First-principles data

According to PBEsol, Ga2AlP3 in I-4m2 (biaxial ε∥ = -1.5%, (001) plane) has a V/N of 19.9 Å³/atom.
According to PBE, LaNi9Si4 in I4/mcm has a lattice parameter a of 7.850 Å and a lattice constant c of 11.44 Å. In the lab, it shows a = 7.868, c = 11.467 Å (polycrystal, X-ray powder diffraction).